Q: What does r²SCAN+D3(BJ) give for Zn2GaAl2 (P-3m1)?
A: The ΔH_f is 0.18 eV/atom.

Task: estimate the sX-LDA result for PtSSe (R-3m) (remark: doubtful: the gap is so narrow that the bands may be crossed or inverted).
Answer: theoretical min. direct gap 0.931 eV

Q: What does LAK give for Au2Ag2SnSb (I4mm)?
A: The theoretical bandgap energy is 0.00 eV.

Q: What does MACE-MPA-0 (machine-learned potential) give for ZnLaSn (P4/nmm)?
A: The elastic stiffness coefficient c44 is 13.49 GPa, the VRH Poisson's ratio is 0.329, the aggregate compressional wave velocity V_P is 3.488 km s⁻¹, the polycrystalline transverse sound velocity is 1.763 km s⁻¹ and the elastic-constant Debye temperature T_D is 197.8 K.

Q: What does rigid-ion Morse (force field) give for ScZnAlO4 (R3m)?
A: The atomic volume is 10.7 Å3/atom.

Q: What does DFT (r2SCAN) give for SrGa2 (P6/mmm) (on the lattice of LaGa2)?
A: The ρλ figure of merit for basal-plane transport is 17.28 10⁻¹⁶ Ω m² and the c-axis resistivity–mean free path product is 26.35 10⁻¹⁶ Ω m².

Task: estimate the MGGAC result for InGaPSb (P3m1) (biaxially strained by -3% in the (0001) plane, cell otherwise fixed).
Answer: electronic density of states near the Fermi level (within about 0.2 eV) 0.073 states/eV per atom

Q: What does DFT (PBEsol) give for BaCaBi2O4I2 (Amm2) (biaxial ε_∥ = +2%, (001) plane)?
A: The ε_s is 17.6.

Q: What does DFT (r2SCAN) give for Pb3CdSn2Se6 (Amm2)?
A: The volumetric mass density is 7.159 g/cm^3, the nearest-neighbor distance averaged over all atoms is 2.892 Å, the a-axis lattice constant is 6.076 Å, the b lattice parameter is 6.087 Å, the lattice parameter c is 18.13 Å and the mean Se-site bond distance (CN = 6) is 3.036 Å.

Task: estimate the hybrid DFT (HSE06) result for ZrPt7 (Fm-3m).
Answer: lowest zone-center optical phonon frequency (negative if imaginary) 74.37 cm⁻¹

Task: estimate the revTPSS result for Rb3OI (Pm-3m).
Answer: electron effective mass m* 0.31 m₀

Q: What does optB88-vdW give for SnPtS3Se (Cm)?
A: The ΔH_f is -0.49 eV/atom.

Q: What does SevenNet-l3i5+D3(BJ) (machine-learned potential) give for Ruddlesden-Popper Ba2ZrO4?
A: The lowest zone-center optical phonon frequency (negative if imaginary) is 77.78 cm⁻¹.

Task: estimate the DFT (r2SCAN) result for Li2SiF6 (P-31m).
Answer: mean phonon thermal conductivity κ_ph at a temperature of 300 K 4.607 W/(m K), lattice thermal conductivity perpendicular to the c axis at 300 K 4.062 W/(m K), lattice contribution to the c-axis thermal conductivity at 300 K 5.698 W/(m K) and mean κ_lat of the monoisotopic crystal at T = 300 K 4.629 W/(m K)

Q: What does r²SCAN+rVV10 give for PtCu2 (I4/mmm)?
A: The atomic volume is 12.7 Å3/atom.

Q: What does r²SCAN+D3(BJ)-ATM give for aluminum orthoniobate (F-43m)?
A: The ΔH_f is -2.95 eV/atom.

Task: estimate the hybrid DFT (HSE06) result for cadmium monoxide (Fm-3m) (biaxial ε_∥ = +0.8%, (001) plane).
Answer: theoretical min. direct gap 2.197 eV, E(ε) − E(0) 0.986 meV/atom and mean in-plane stress σ_∥ (positive = tensile) 1.492 GPa
In experiments on unstrained CdO (Fm-3m), the smallest direct gap is 2.3 eV (approximate).

Task: estimate the DFT (r2SCAN) result for B2 TiCu (remark: without LO-TO splitting).
Answer: maximum zone-center phonon frequency (no LO-TO splitting) 208 cm⁻¹

Task: estimate the DFT (LDA) result for B2 TiRu (Pm-3m).
Answer: atomic volume 13.9 Å3/atom
Experiment gives it a volume of 14.42 Å³/atom (diffraction).

Q: What does EV93 give for Cu2SnGeTe4 (Fmm2) (keeping the Na2SnGeTe4 lattice)?
A: The electronic density of states near the Fermi level (within about 0.2 eV) is 0.378 states/eV per atom.

Q: What does DFT (r2SCAN) give for ZnCuSn2P3Sb (P1)?
A: The volumetric mass density is 5.091 g/cm^3, the nearest-neighbor distance averaged over all atoms is 2.386 Å, the a-axis lattice constant is 5.693 Å, the b lattice parameter is 5.713 Å, the lattice parameter c is 7.024 Å and the mean Cu-site bond distance (CN = 4) is 2.343 Å.

Q: What does DFT (r2SCAN) give for LiC2O2 (C2/m) (biaxially strained by +2% in the (010) plane, cell otherwise fixed)?
A: The lowest zone-center optical phonon frequency (negative if imaginary) is 94.68 cm⁻¹.

Q: What does r²SCAN+rVV10 give for Ag2Al2SSe3 (C2) (+3.6% [100] uniaxial strain)?
A: The theoretical min. direct gap is 1.908 eV.

Q: What does r²SCAN+rVV10 give for CoPt2NiSi2 (R3m)?
A: The theoretical bandgap energy is 0.00 eV.

Task: estimate the PET-OMat-S+D3(BJ) (machine-learned potential) result for Ca2Mg4SSe5 (P-1).
Answer: bulk elastic modulus 62 GPa

Q: What does hybrid DFT (HSE06) give for KFe2IO6 (R3)?
A: The ΔH_f is -1.17 eV/atom.

Task: estimate the r²SCAN+rVV10 result for Hf2Nb4CN5 (P3m1).
Answer: electronic density of states near the Fermi level (within about 0.4 eV) 0.361 states/eV per atom

Q: What does DFT (r2SCAN) give for Al3GaPAsSb2 (Amm2)?
A: The lowest zone-center optical phonon frequency (negative if imaginary) is 57.65 cm⁻¹.

Task: estimate the OFR2 result for TiTa2V3N6 (P3m1).
Answer: ΔH_f -1.41 eV/atom

Q: What does r²SCAN+D3(BJ)-ATM give for cubic spinel zinc orthogermanate?
A: The ΔH_f is -1.73 eV/atom.

Q: What does hybrid DFT (HSE06) give for B19 MoRh (+1.2% [010] uniaxial strain)?
A: The atomic volume is 14.3 Å3/atom.

Task: estimate the DFT (PBEsol) result for KLiCdO2 (C2/m).
Answer: lowest zone-center optical phonon frequency (negative if imaginary) 52.72 cm⁻¹, average electronic part of the relative permittivity 3.856 and orientationally averaged refractive index in the long-wavelength limit 1.964